Calculated properties

tetragonal WCo7P2 (space group I4/mmm) / r2SCAN / formation energy -0.20 eV/atom
Zn2Au2Cr3O12 (space group C2) / PBE / ρ 3.56 g cm⁻³ / formation energy ΔEcp relative to the most competing phases 31 meV per atom / cohesive energy (E_coh) 4.44 eV/atom
monoclinic Y2FeO5 (space group C2) / r2SCAN+U / ρ 5.08 g cm⁻³ / formation energy ΔEcp relative to the most competing phases 50 meV per atom
orthorhombic NdFeNi3B (space group Cmmm) / r2SCAN (remark: 4f moments left out) / net spin moment 0.00 μ_B/atom
monoclinic Li4CoPtO6 (space group C2) / r2SCAN+U / ρ 6.08 g cm⁻³ / formation energy ΔEcp relative to the most competing phases 3 meV per atom
Ti3Si4Sb2 (space group Cmcm) / PBE / bulk modulus B 117 GPa
KAs4O6Br (space group P6/mmm) / rev-vdW-DF2 / net spin moment 0.00 μ_B/atom
rhombohedral Rb2Sr(SeO4)2 (space group R-3m) / r2SCAN / net spin moment 0.00 μ_B/atom
monoclinic SrSiN2 (space group P21/c) / r2SCAN / theoretical smallest valence-to-conduction band separation at the same k-point 3.55 eV; vs observed: optical gap = 4.2 eV (roughly, at an unstated temperature)
cementite-type Pd3Si, non-spin-polarized / r2SCAN / ρ 9.94 g cm⁻³ / cohesive energy (E_coh) 4.85 eV/atom / total density of states (TDOS) at EF 0.203 per eV per atom; vs observed: Pd3Si (Pnma): density = 10.118 g/cm³ (X-ray)
monoclinic Cs2MgBr4 (space group P21/m) / HSEsol / formation energy -1.83 eV/atom
monoclinic BiCrF8 (space group C2/c) / r2SCAN+U / average volume per atom 17.1 Å3/atom
triclinic O2H4SeBr2 (space group P1) / r2SCAN+D4 / average volume per atom 17.6 Å3/atom
hexagonal Sm2Zn6Ge3 (space group P-62m) / PBE / bulk modulus B 78 GPa
CsCl-type TiOs / derived from r2SCAN and from the RPA on formation and cohesion (on PBEsol's orbitals) / ΔEf(RPA) − ΔEf(DFT) 0.09 eV/atom
trigonal Sr8YNi (space group P-3m1) / r2SCAN / average volume per atom 48.8 Å3/atom
Sc3Ti2Si3 (space group P63/mcm) / PBE / formation energy -0.76 eV/atom
KCu2F5 (space group Cmmm) / r2SCAN / ρ 4.25 g cm⁻³ / formation energy ΔEcp relative to the most competing phases 28 meV per atom / cohesive energy (E_coh) 3.78 eV/atom
V6AlP (space group F4132) / PBE / formation energy -0.39 eV/atom
tetragonal SrN2 (space group I4/mmm) / PBE / average volume per atom 15.5 Å3/atom
monoclinic Li3Ni4CrO8 (space group C2/m) / r2SCAN / average volume per atom 8.6 Å3/atom
LiLaTe2 (space group Pnma) / PBE / net spin moment 0.00 μ_B/atom
Li7Co3O10 (space group C2/m) / r2SCAN+U / ρ 3.99 g cm⁻³ / formation energy ΔEcp relative to the most competing phases 49 meV per atom / total density of states (TDOS) at EF 0.19 per eV per atom
KRh2Ge2 (space group I4/mmm) / r2SCAN / ρ 6.42 g cm⁻³ / formation energy ΔEcp relative to the most competing phases 10 meV per atom / cohesive energy (E_coh) 4.39 eV/atom / total density of states (TDOS) at EF 0.36 per eV per atom
hexagonal LaZnNTe (space group P63mc) / HSE06 / theoretical electronic band gap 2.89 eV
cubic Rb2NiVF6 (space group Fm-3m) / r2SCAN+U / maximum local moment m_max 2.31 μB / μ0M 0.41 T / energy by which FM order is favored over the best competing order 6 meV per magnetic atom
tetragonal KMnZnAs2 (space group I-4m2) / r2SCAN / formation energy -0.55 eV/atom
Cs2Fe4O9 (space group P-3m1) / r2SCAN+U / ρ 4.09 g cm⁻³
YTaCo4Sn2 (space group I41/amd) / r2SCAN / ρ 9.97 g cm⁻³ / formation energy ΔEcp relative to the most competing phases 68 meV per atom / cohesive energy (E_coh) 4.93 eV/atom / total density of states (TDOS) at EF 0.13 per eV per atom
orthorhombic EuMn2B6 (space group Immm) / r2SCAN / average volume per atom 9.4 Å3/atom
orthorhombic CsTaS3 (space group Pnma) / r2SCAN+rVV10 / ρ 4.73 g cm⁻³ / formation energy ΔEcp relative to the most competing phases -44 meV per atom / cohesive energy (E_coh) 5.04 eV/atom
monoclinic MoMnP (space group P21/m) / r2SCAN / average volume per atom 13.5 Å3/atom